| crystal | symmetry | case | measured | theory | remark | mean electron mass [electron masses] |
|---|---|---|---|---|---|---|
| t-ZrO₂ | - | (100)-plane biaxial strain: -4.5%, cell clamped out of plane | - | mBJ | - | 0.95 |
| tetragonal Ruddlesden-Popper Sr₃Hf₂O₇ | - | (001)-plane biaxial strain: +1.6%, cell clamped out of plane | - | PBE | - | 0.53 |
| Li₂SiO₃ | Cmc2₁ | (100)-plane biaxial strain: -2.4%, cell clamped out of plane | - | LDA | - | 0.58 |
| BaHgF4 | R-3m | - | - | GLLB-SC | - | 0.77 |
| Zn₂HfSiO₆ | R3 | under an applied pressure of 4 GPa | - | GLLB-SC | - | 0.41 |
| SnSiO₄ | F4̄3m | - | - | PBEsol | - | 0.47 |
| BaCaTi₂O₆ | P4/mmm | shear strain of +5.4% between the [110] and [001] directions | - | r²SCAN+D3(BJ)-ATM | - | 0.61 |
| AgGaSeTe | Cc | - | - | PBEsol | doubtful: the gap is so narrow that the bands may be inverted | 0.04 |
| PbSrHfTiO₆ | F4̄3m | - | - | PBEsol+U | - | 0.67 |
| B₆PN₅ | P31m | - | - | PBE | - | 0.41 |
| β-BiI | - | +1.5% (001) biaxial strain | BiI (C2/m): electron mass 0.15 m_e (2.6e+18 carriers per cm³, in the basal plane, Shubnikov-de Haas cyclotron mass) | PBE+D3(BJ) | - | 0.16 |
| Na4SSe | Amm2 | - | - | PBE | - | 0.20 |
| NaMnBi | P4/nmm | -0.75% (110) biaxial strain | - | PBE | doubtful: the result may have an error that comes from the set-up or the analysis | 1.24 |
| YScIn₂Al₂N₆ | P3m1 | - | - | PBEsol | - | 0.51 |
| AlB₂N₃ | P6₃/mmc | under an applied pressure of 6 GPa | - | PBEsol+D3(BJ) | - | 0.44 |
| Bi₂ScSbSe₂Te₄ | - | 2D sheet | - | PBE | doubtful | 0.31 |